compound; symmetry; system; functional; remark; result; experimental value
Co3Cu; P-6m2; -; PBE; -; volume 11.1 Å³ per atom; -
CoMnNiRu; Pmmm; -; PBE; -; formation energy 0.05 eV per atom; -
LuPtNiSi2; I4mm; -; MACE-MPA-0 (machine-learned potential); -; lowest optical phonon at the zone centre (negative if imaginary) 85.18 cm⁻¹; -
GeTiO4; P312; -; PBEsol; -; volume 21.4 Å³ per atom; -
CdMnSe2; R3m; -; PET-OMat-S (machine-learned potential); not the ground state; bulk modulus 46 GPa; -
O8Ti3Zr; C222; +1% [001] uniaxial strain; PBE; -; "longest distance from O to its first shell of neighbours 2.125 Å; mean transverse strain -0.421 %"; -
Ge4SSe4Sn; C2/m; ε_biax = +0.5% in the (001) plane; rev-vdW-DF2; -; volume 23.8 Å³ per atom; -
cesium thallium trichloride (CsTlCl3); Fm-3m; ε_biax = -1% in the (001) plane; r2SCAN; -; theoretical band gap 1.12 eV; unstrained CsTlCl3 (perovskite): optical gap = 2.5 eV (approximate value)
Ba2O6SnTi; Amm2; -2% [001] uniaxial strain; PBE; -; volume 13.9 Å³ per atom; -
WMoO6; Pm; -2% biaxial strain in the (001) plane; rev-vdW-DF2; -; "longest distance from Mo to its first shell of neighbours 2.028 Å; strain normal to the (001) plane 3.422 %"; -
Ga4P2AsSb; R3m; -; MACE-MPA-0 (machine-learned potential); -; "elastic constant C44 31.16 GPa; Poisson's ratio (Hill average) 0.279; Vickers hardness (empirical estimate) 4.966 GPa; longitudinal speed of sound in a polycrystal 4.765 km/s; transverse speed of sound in a polycrystal 2.639 km/s; elastic Debye temperature 305.0 K"; -
GeHfSi3Ti; Cm; -; PET-OMat-S (machine-learned potential); -; lowest optical phonon at the zone centre (negative if imaginary) 100.7 cm⁻¹; -
rock-salt zirconium nitride; -; ε_biax = -3% in the (001) plane; PBEsol; -; lowest optical phonon at the zone centre (negative if imaginary) 466.6 cm⁻¹; -
zircon-type LuPO4; I41/amd; -; PBEsol; -; volume 11.2 Å³ per atom; volume = 11.44 Å³/atom (298 K, diffraction)
Br3Cl3K2Ru; R3m; -; PBEsol; -; "density of states within about 0.2 eV of the Fermi level 0.637 states/eV per atom; spin polarisation near the Fermi level -99.93 %; largest spin moment on one atom 1.394 μB"; -
CdZnSn2O6; R3; R3 order with 100% unlike pairs; r2SCAN+rVV10; -; energy relative to the R3 order with 46% unlike pairs -1.384 meV/atom; -
orthorhombic LaGaO3; Pnma; -; PBE; -; theoretical smallest direct gap 3.408 eV; band gap = 4.4 eV (orthorhombic perovskite)
tungsten diselenide (WSe2); -; sheet; PBEsol; -; "lattice constant a 3.273 Å; mean distance to the nearest neighbour 2.525 Å; height between the outermost atoms 3.349 Å; shortest distance from W to its first shell of neighbours 2.525 Å; longest distance from W to its first shell of neighbours 2.525 Å"; -
Al8As5P3; Pm; -; PBEsol; doubtful; "mean electronic relative permittivity 9.056; long-wavelength refractive index (mean over directions) 3.009"; -
AsPdSe; Immm; -; LDA (VWN); -; density of states within about 0.2 eV of the Fermi level 0.555 states/eV per atom; -
B4SnZn; Pmmm; P = 4 GPa; PBEsol; -; "longest distance from Sn to its first shell of neighbours 2.586 Å; change in volume -2.893 %"; -
CdMnTe2; R3m; collinear AFM, moments changing sign from one (0001) plane to the next; PBEsol; -; magnetic moment 0.00 μB per atom; -
rock-salt calcium sulfide; -; -; PBE; -; volume 23.4 Å³ per atom; volume = 23.03 Å³/atom (diffraction)
CGe3PbSi3; Pmm2; -; SCAN; -; density of states within about 0.2 eV of the Fermi level 0.011 states/eV per atom; -
HfN2V; P4/mmm; -; PBE; not the ground state; formation energy -1.32 eV per atom; -
α-quartz silica; -; ε_biax = +1% in the (0001) plane; PBEsol; -; strain normal to the (0001) plane -0.117 %; -
As2In6P3Sb; P-4m2; -2.4% [110] uniaxial strain; PBEsol; -; "energy relative to the unstrained cell 2.330 meV/atom; uniaxial stress, positive in tension -1.109 GPa"; -
zinc-blende ZnS; F-43m; -1.2% biaxial strain in the (001) plane; HSE06@PBE; -; theoretical band gap 3.16 eV; unstrained ZnS (β, zincblende, F-43m): band gap = 3.84 eV
AuCuNi4Sn2; R-3m; -; PBEsol; -; formation energy -0.17 eV per atom; -
BiO3Rb; Pm-3m; -; PET-OMat-S (machine-learned potential); -; "longitudinal speed of sound in a polycrystal 4.910 km/s; transverse speed of sound in a polycrystal 3.038 km/s; elastic Debye temperature 393.1 K"; -
MoSi4W; P2; -; AM05; -; formation energy -0.54 eV per atom; -
rubidium dichromate (Rb2Cr2O7); C2/c; +1.5% [010] uniaxial strain; LDA; -; "energy relative to the unstrained cell 0.248 meV/atom; uniaxial stress, positive in tension 0.579 GPa"; -